{"compound": "TaTi2Se6", "space_group": "C2/m", "method": "GGA-PBEsol", "calculated band gap [eV]": 0.0}
{"compound": "GaAl6Sb4As3", "space_group": "R3m", "system": "+1.5% biaxial strain in the (0001) plane", "method": "HSE", "strain normal to the (0001) plane [%]": -0.718}
{"compound": "ZrSiO4", "space_group": "Cmmm, orthorhombic", "observed": "ZrSiO4 (body-centred tetragonal, I41/amd): band gap = 6.5 eV (approximate)", "method": "PBE0", "calculated band gap [eV]": 3.7}
{"compound": "Sn2SSeTe2", "space_group": "P3m1", "method": "r²SCAN+rVV10", "volume [Å³/atom]": 28}
{"compound": "TaCs2Br4I2", "space_group": "I4/mmm, tetragonal", "method": "r²SCAN", "density [g/cm³]": 4.864, "mean distance to the nearest neighbour [Å]": 2.926, "lattice constant a [Å]": 7.936, "lattice constant c [Å]": 11.06, "mean distance from the Ta site to its 6 nearest neighbours [Å]": 2.646}
{"compound": "Zn2Cd5S6Se", "space_group": "R3m, rhombohedral", "system": "-1% uniaxial strain along [0001]", "method": "GGA-PBEsol", "volume [Å³/atom]": 24}
{"compound": "RuNbK2O6", "space_group": "Fm-3m, cubic", "method": "MACE-MPA-0 (machine-learned potential)", "remark": "without LO-TO splitting", "top optical phonon [cm-1]": 788}
{"compound": "Ag2LiCl3", "space_group": "Fmmm, orthorhombic", "method": "revTPSS", "volume [Å³/atom]": 20}
{"compound": "CoCuAl", "space_group": "I4mm", "method": "MACE-MPA-0 (machine-learned potential)", "elastic constant C44 [GPa]": 112.7, "Poisson's ratio (Hill average)": 0.314, "longitudinal speed of sound in a polycrystal [km/s]": 5.813, "transverse speed of sound in a polycrystal [km/s]": 3.028, "elastic Debye temperature [K]": 442.9}
{"compound": "Ca3PBrCl2", "space_group": "P4/mmm", "method": "BEEF-vdW", "energy of formation [eV/atom]": -2.1}
{"compound": "Zn3Sn2S3Se2", "space_group": "R3m, rhombohedral", "method": "GGA-PBEsol", "energy of formation [eV/atom]": -0.5}
{"compound": "cinnabar-type HgSe", "system": "at 0.5 GPa", "observed": "HgSe (F-43m) at ambient pressure: highest zone-centre phonon = 133 cm⁻¹ (90 K, Raman scattering)", "method": "PET-MAD-S 1.6+D3(BJ) (machine-learned potential)", "remark": "without LO-TO splitting", "top optical phonon [cm-1]": 226}
{"compound": "Bi2Si2O7", "space_group": "C2/m, monoclinic", "system": "+1% biaxial strain in the (001) plane, other dimensions held", "method": "GW (G0W0 from HSE06)", "calculated smallest direct gap [eV]": 4.174}
{"compound": "Ta4MgCaO10", "space_group": "Amm2, orthorhombic", "method": "GGA-PBEsol", "energy of formation [eV/atom]": -2.5}
{"compound": "Hf5Si", "space_group": "Cmmm, orthorhombic", "system": "at 5 GPa", "method": "GGA-PBEsol", "remark": "doubtful: it relaxed to a cell whose proportions differ from the given one's by over 8%", "volume [Å³/atom]": 19}
{"compound": "rutile-type ZrO2", "space_group": "P4_2/mnm, tetragonal", "observed": "ZrO2 (monoclinic, P21/c): smallest direct gap = 5.3 eV (electron energy loss spectroscopy)", "method": "r²SCAN", "calculated smallest direct gap [eV]": 4.102}